Simulation summary

With HSE06, we obtain for Ag substituting for Pd in Hf2PdCu2 in P4/mbm (1 in 6) an average DOS within approximately ±0.4 eV of the Fermi level of 0.597 states/eV per atom.
With vdW-DF-cx, we obtain for the (10-11) surface of ilmenite-type MgGeO3 in R-3 (8.2 Å film) a calculated bandgap of 2.5 eV. As measured, bulk MgGeO3 (Pbca) has an optical gap of 5.68 eV (polycrystal, 295 K, diffuse reflectance).
With HSE06, we obtain for monoclinic K<sub>2</sub>H<sub>2</sub>MnOF<sub>5</sub> in P2<sub>1</sub>/m, monoclinic (remark: not the ground state) a calculated largest energy gap near the Fermi level of 3.281 eV, a calculated HOMO-LUMO energy gap ΔE<sub>HL</sub> of 3.281 eV and a maximum atom-resolved spin moment of 3.466 μB.
With r2SCAN, we obtain for the neutral point defect H<sub>i</sub> in orthorhombic Mg<sub>6</sub>CdZnO<sub>8</sub> in Cmmm, orthorhombic (supercell size: 32 atoms, reference: pure elements) a formation energy E<sub>f</sub> of 3.1 eV.
With HSE12s, we obtain for a (101) slab of tetragonal Au<sub>2</sub>In in I4/mcm, tetragonal (6.8 Å thick film) (remark: doubtful: it includes the strain energy of another functional's geometry) a surface energy σ of 0.6 J m⁻².
Calculations on the point defect Cd<sub>As</sub> in monoclinic Sb<sub>2</sub>AsS<sub>2</sub> in C2/m, monoclinic (1 in every 6 substituted) with rVV10 yield an average DOS within approximately ±0.4 eV of the Fermi level of 0.158 states/eV per atom.
With BEEF-vdW, we obtain for Br substituting for S (next to 1 Hf and 2 Zr) in a sheet of HfZrTaS6 (1 in 18) (remark: doubtful: the cells may differ in a second way, such as a distortion that only some of them made, so their differences needn't come from the stated change) an average DOS within approximately ±0.4 eV of the Fermi level of 0.381 states/eV per atom.
With WC, we obtain for the neutral point defect Va<sub>Pt</sub> (site 3 of 3) in orthorhombic La<sub>2</sub>Pt<sub>4</sub>Ga<sub>3</sub>Si in C222, orthorhombic (supercell size: 30 atoms, reference: pure elements) (remark: doubtful: it includes the strain energy of another functional's geometry) a formation energy E<sub>f</sub> of 2.7 eV.
Calculations on a neutral H interstitial in Ba3PdSn3 in P-1 (28-atom cell) with optB88-vdW yield an average DOS within approximately ±0.4 eV of the Fermi level of 0.567 states/eV per atom.
With PBEsol, we obtain for a neutral Rb-on-Cs antisite in CsRbY2Se4 in P-6m2 (32-atom cell, from the pure elements) a formation energy E<sub>f</sub> of 0.1 eV.
Calculations on monoclinic Ga<sub>2</sub>Al<sub>3</sub>Sb<sub>4</sub>P in Cm, monoclinic with HSE06 yield a calculated bandgap of 1.2 eV.
With HISS, we obtain for a (110) slab of tetragonal Y<sub>2</sub>PdAg in P4/mmm, tetragonal (14.9 Å thick film) an electron work function of 3.2 eV.